TiTe (P63/mmc): theory against experiment

Volume
- calculated, r²SCAN: 23.18 Å³/atom
- calculated, r2SCAN+rVV10: 22.68 Å³/atom
- lab: 20.34 Å³/atom (diffraction)